Calculated properties

| Compound | Symmetry | System | Theory | Remark | Result | experiment |
|---|---|---|---|---|---|---|
| alpha-cristobalite silica | - | - | PBEsol | - | unit cell dimension a 5.031 angstrom; lattice parameter c 7.015 angstrom; calculated density 2.247 g/cm^3; average nearest-neighbor distance ⟨d$_{NN}$⟩ 1.619 angstrom; minimum atomic pair distance r$_{min}$ 1.619 angstrom | a = 4.971, c = 6.928 Å (α-cristobalite), density = 2.3 g/cm³ (cristobalite, listed as specific gravity) |
| HgB2CSi | Pmn21 | - | PBEsol | - | volume per atom 13.5 Å³ per atom | - |
| AuTl$_2$ | I4/mcm | - | PBE | - | formation energy per atom -0.04 eV atom⁻¹ | - |
| Al2PSb | P-4m2 | - | r²SCAN+D3(BJ) | - | conduction-band effective mass 0.26 mₑ | - |
| InAlO$_3$ | C2/m | - | MACE-MPA-0 (machine-learned potential) | - | volume per atom 11.2 Å³ per atom | - |
| Au4Pb2As3Sb | Cm | - | PBEsol | - | calculated energy gap 0.00 eV | - |
| Y2ScGaAl2N6 | C2 | - | PBEsol | - | formation energy per atom -1.27 eV atom⁻¹ | - |
| InGaN$_2$ | R3m | point defect V$_\text{N}^{0}$ (next to 3 Ga and 1 In), 28-atom supercell | PW91 | - | calculated largest gap near E$_F$ 1.460 eV; calculated energy of the lowest unoccupied state relative to the highest occupied state 0.000 eV | In0.5Ga0.5N (alloy, wurtzite, P63mc): band gap = 1.75 eV (film, 295 K, optical absorption) |
| chromium disilicide (CrSi$_2$) | I4/mmm | - | PBE | doubtful | N(E) within ~0.2 eV of E$_F$ 0.106 states/eV per atom | - |
| boron nitride (BN) | F$\bar{4}$3m | (110) surface, 6.4-Å-thick slab | revTPSS | - | CBM depth below vacuum 4.28 eV | BN (cubic, F-43m): electron affinity = -0.3 eV |
| In2Ga2Se3Te | P3m1 | - | PBE+D3(BJ) | - | unit cell dimension a 3.967 angstrom; lattice parameter c 16.41 angstrom | - |
| Sb$_2$Se$_2$Te | R3m | freestanding sheet, 1-layer-thick film | PBE+D3(BJ) | doubtful | VBM depth below vacuum 4.91 eV | - |